DFT results

monoclinic GePdS₄ in P2/m, monoclinic was studied in HSE, where its CBM effective mass equals 0.36 m_e.
Within PET-MAD-S 1.6 (machine-learned potential), Ga4BP5 in I-4 is found to have a single-crystal elastic constant C44 of 80.48 GPa, a Poisson's ratio from the Hill-averaged bulk and shear moduli of 0.215, an empirically estimated Vickers hardness of 9.657 GPa, a polycrystalline longitudinal sound velocity of 6.579 km/s, a transverse acoustic velocity vT in polycrystalline form of 3.965 km/s and a θD from elastic constants of 496.7 K.
orthorhombic Al₂As₄BGa in Pmm2, orthorhombic was studied in GGA-PBEsol, where its ΔHf equals -0.18 eV per atom.
Within EAM (force field), orthorhombic CuFe₂Pd₄Pt in Cmmm, orthorhombic (under 16 GPa pressure) is found to have an atomic volume of 12.6 Å^3/atom.
Within r²SCAN+SOC, cubic NTaTi₃ in Pm-3m, cubic is found to have a ΔHf of -0.81 eV per atom.
tetragonal GeO₈SiTi₂ in I-4m2, tetragonal (using the Sn₂SiGeO₈ cell parameters) was studied in r²SCAN, where its mean high-frequency relative permittivity equals 5.798, its static refractive index n(0) averaged over directions equals 2.408 and its double refraction (ne − no) equals 0.016.
tetragonal CoHfP₂Ru in I-4m2, tetragonal was studied in PET-OMat-S (machine-learned potential), where its lowest zone-centre optic mode frequency (negative when imaginary) equals 87.70 cm-1.
cubic Cd₆O₈Zr in Fm-3m, cubic was studied in MACE-MPA-0 (machine-learned potential), where its incompressibility equals 109 GPa.
tetragonal ordered Cd₀.₅Mg₀.₅S in P4/mmm, tetragonal was studied in PBEsol+SOC, where its atomic volume equals 18.8 Å^3/atom.
Mg2Pd3Sb in P-3m1 (-1.2% biaxial strain in the (0001) plane) was studied in r²SCAN, where its atomic volume equals 16.3 Å^3/atom.
monoclinic Cu₂GeMgSeTe₃ in Cm, monoclinic was studied in mBJ, where its hole effective mass (harmonic mean over directions) equals 0.364 m_e.
As measured, Se2Ta (P63/mmc) has a volume of 21.58 Å³/atom (diffraction). 3R-Se₂Ta in R3m, rhombohedral was studied in r²SCAN+D3(BJ), where its atomic volume equals 22.1 Å^3/atom.
Within PBE0-1/3, BiSbO3 in Pna21 (-3% uniaxial strain along [100]) is found to have a calculated smallest direct gap of 4.730 eV.
Within HSE, cubic IrPtSi in F-43m, cubic is found to have a calculated bandgap of 0.00 eV.
Within r²SCAN+D3(BJ)-ATM, trigonal CdF₆RbY in P312, trigonal is found to have a calculated bandgap of 5.88 eV.
Within r²SCAN+D3(BJ), rhombohedral Mg₃O₈Si₂Zn in R-3m, rhombohedral (remark: doubtful: it includes the strain energy of another functional's geometry) is found to have a ΔHf of -2.87 eV per atom.